Task: estimate the r2SCAN result for trigonal Mn2Co3Ga in P-3m1.
Answer: density of states N(E) averaged over approximately EF ± 0.4 eV 0.683 states/eV per atom, spin polarisation in the vicinity of the Fermi level 42.23 % and maximum atom-resolved spin moment 2.875 μB

Task: estimate the HSE06 result for trigonal Ta3Mn5Co3Zn in P3m1.
Answer: density of states N(E) averaged over approximately EF ± 0.4 eV 0.434 states/eV per atom, spin polarisation in the vicinity of the Fermi level -1.18 % and maximum atom-resolved spin moment 3.062 μB

Task: estimate the r2SCAN result for PtPdSb4 in R-3m.
Answer: density of states N(E) averaged over approximately EF ± 0.4 eV 0.326 states/eV per atom and energy relative to the ordered P4/mmm structure 1.331 meV per atom

Q: What does PBEsol give for monoclinic Sn3Si3C4Ge2 in Cm (biaxial ε∥ = -1.6%, (001) plane)?
A: The density of states N(E) averaged over approximately EF ± 0.4 eV is 0.203 states/eV per atom, the strain energy per atom is 5.154 meV per atom and the average in-plane stress (tensile positive) is -2.914 GPa.

Task: estimate the HSE06 result for rhombohedral ZrNb3Se8 in R-3m.
Answer: density of states N(E) averaged over approximately EF ± 0.4 eV 0.360 states/eV per atom

Q: What does BEEF-vdW give for trigonal Ti3VS3Se5 in P3m1 (+3% axial strain along [1-100] at fixed cross-section)?
A: The density of states N(E) averaged over approximately EF ± 0.4 eV is 0.510 states/eV per atom, the spin polarisation in the vicinity of the Fermi level is 0.64 % and the maximum atom-resolved spin moment is 1.129 μB.

Task: estimate the r2SCAN result for trigonal In6N3PAs2 in P3m1.
Answer: density of states N(E) averaged over approximately EF ± 0.4 eV 0.101 states/eV per atom

Task: estimate the r2SCAN result for orthorhombic NbW3Se8 in Pmm2.
Answer: density of states N(E) averaged over approximately EF ± 0.4 eV 0.258 states/eV per atom

Task: estimate the r2SCAN result for rhombohedral BiSb3S3 in R-3m (biaxial ε∥ = -1%, (0001) plane).
Answer: density of states N(E) averaged over approximately EF ± 0.4 eV 0.085 states/eV per atom

Q: What does SOGGA give for Mn2FeAl3 in P4/mmm?
A: The density of states N(E) averaged over approximately EF ± 0.4 eV is 0.873 states/eV per atom and the maximum atom-resolved spin moment is 2.080 μB.

Task: estimate the GAM result for monoclinic Ba2FeCu3Ga10 in Cm (under 5 GPa pressure).
Answer: density of states N(E) averaged over approximately EF ± 0.4 eV 0.392 states/eV per atom

Q: What does PBEsol give for MnFe3Ni8 in Fmmm (+1.5% shear strain between [001] and [010])?
A: The density of states N(E) averaged over approximately EF ± 0.4 eV is 1.035 states/eV per atom, the spin polarisation in the vicinity of the Fermi level is -27.02 %, the maximum atom-resolved spin moment is 2.861 μB, the strain energy per atom is 1.088 meV per atom and the shear stress is 2.171 GPa.

Task: estimate the MS-B86bl result for monoclinic Sr2YScAg4Zn4 in C2/m (+3.38% shear, axes [001] and [010]).
Answer: density of states N(E) averaged over approximately EF ± 0.4 eV 0.710 states/eV per atom

Task: estimate the PBEsol result for monoclinic MgCu2SiS2TeSe in Cm (Cm site ordering, fraction of unlike pairs = 50%).
Answer: density of states N(E) averaged over approximately EF ± 0.4 eV 0.187 states/eV per atom and relative energy vs. the Cm ordering with 67% heteroatomic pairs 97.59 meV per atom

Q: What does HSE06 give for tetragonal Fe4CoNi15 in P4/mmm?
A: The density of states N(E) averaged over approximately EF ± 0.4 eV is 0.212 states/eV per atom, the spin polarisation in the vicinity of the Fermi level is -3.06 % and the maximum atom-resolved spin moment is 3.545 μB.

Q: What does EV93 give for ZnFeO2 in Pmmm?
A: The density of states N(E) averaged over approximately EF ± 0.4 eV is 0.477 states/eV per atom and the maximum atom-resolved spin moment is 3.486 μB.

Task: estimate the r2SCAN result for Ti5CuNi2 in P42/mmc.
Answer: density of states N(E) averaged over approximately EF ± 0.4 eV 1.464 states/eV per atom and energy relative to the ordered I4/mmm structure -2.759 meV per atom

Q: What does PBEsol give for tetragonal Ti6Fe2Co3Ir in I4mm (biaxial ε∥ = -1.5%, (110) plane)?
A: The density of states N(E) averaged over approximately EF ± 0.4 eV is 0.905 states/eV per atom, the spin polarisation in the vicinity of the Fermi level is 19.04 %, the maximum atom-resolved spin moment is 1.004 μB, the strain energy per atom is 4.379 meV per atom and the average in-plane stress (tensile positive) is -3.470 GPa.

Q: What does PBEsol give for paramelaconite (Cu4O3) (-1.5% [100] uniaxial strain)?
A: The density of states N(E) averaged over approximately EF ± 0.4 eV is 0.443 states/eV per atom, the spin polarisation in the vicinity of the Fermi level is 4.16 % and the maximum atom-resolved spin moment is 0.289 μB.
Experimentally, unstrained Cu4O3 (I41/amd) has an ordered moment of 0.46 μB (single crystal, for Cu, single-crystal neutron diffraction).

Task: estimate the vdW-DF2 result for hexagonal Mo3VS8 in P-6m2 (biaxial ε∥ = -1.5%, (0001) plane).
Answer: density of states N(E) averaged over approximately EF ± 0.4 eV 0.131 states/eV per atom, spin polarisation in the vicinity of the Fermi level -40.15 %, maximum atom-resolved spin moment 1.047 μB, strain energy per atom 6.442 meV per atom and average in-plane stress (tensile positive) -3.381 GPa

Q: What does vdW-DF3-opt1 give for Ti2Nb6C4AsP3 in Cm?
A: The density of states N(E) averaged over approximately EF ± 0.4 eV is 0.302 states/eV per atom.

Q: What does r2SCAN give for monoclinic Sn3Te4 in P21/c?
A: The density of states N(E) averaged over approximately EF ± 0.4 eV is 0.448 states/eV per atom.

Task: estimate the PBEsol result for trigonal Ni5Co2SiGe3 in P3m1 (+3.6% shear, axes [1-100] and [11-20]).
Answer: density of states N(E) averaged over approximately EF ± 0.4 eV 0.663 states/eV per atom, strain energy per atom 2.951 meV per atom and shear stress 2.260 GPa

Q: What does MS-PBEl give for V6AlGa in P-4m2?
A: The density of states N(E) averaged over approximately EF ± 0.4 eV is 1.249 states/eV per atom, the spin polarisation in the vicinity of the Fermi level is -10.94 % and the maximum atom-resolved spin moment is 0.635 μB.

Task: estimate the LDA result for orthorhombic SrCu2O3 in Pmmn (biaxial ε∥ = -0.8%, (010) plane).
Answer: density of states N(E) averaged over approximately EF ± 0.4 eV 0.299 states/eV per atom, strain energy per atom 1.011 meV per atom and average in-plane stress (tensile positive) -1.632 GPa

Task: estimate the r2SCAN result for monoclinic FeNi8Cu2 in C2/m.
Answer: density of states N(E) averaged over approximately EF ± 0.4 eV 0.852 states/eV per atom, spin polarisation in the vicinity of the Fermi level -64.50 % and maximum atom-resolved spin moment 3.082 μB

Q: What does WC give for Ta2RuCo in P4/mmm (at 12 GPa)?
A: The density of states N(E) averaged over approximately EF ± 0.4 eV is 0.909 states/eV per atom and the maximum atom-resolved spin moment is 1.083 μB.

Task: estimate the HISS result for hexagonal Zr2CoSi3 in P63/mmc.
Answer: density of states N(E) averaged over approximately EF ± 0.4 eV 0.381 states/eV per atom

Task: estimate the LDA result for orthorhombic CdCoF5 in Immm (ferromagnetic).
Answer: density of states N(E) averaged over approximately EF ± 0.4 eV 0.577 states/eV per atom, spin polarisation in the vicinity of the Fermi level -77.50 % and maximum atom-resolved spin moment 2.899 μB

Q: What does PBEsol give for MgHf4TiNi6 in Imm2 (-1% biaxial strain in the (001) plane)?
A: The density of states N(E) averaged over approximately EF ± 0.4 eV is 0.790 states/eV per atom, the strain energy per atom is 2.046 meV per atom and the average in-plane stress (tensile positive) is -2.050 GPa.

Task: estimate the r2SCAN+rVV10 result for trigonal InGa5N5As in P3m1.
Answer: density of states N(E) averaged over approximately EF ± 0.4 eV 0.094 states/eV per atom

Q: What does vdW-DF2 give for trigonal Pt4Cu3AgAs8 in P-3m1?
A: The density of states N(E) averaged over approximately EF ± 0.4 eV is 0.407 states/eV per atom.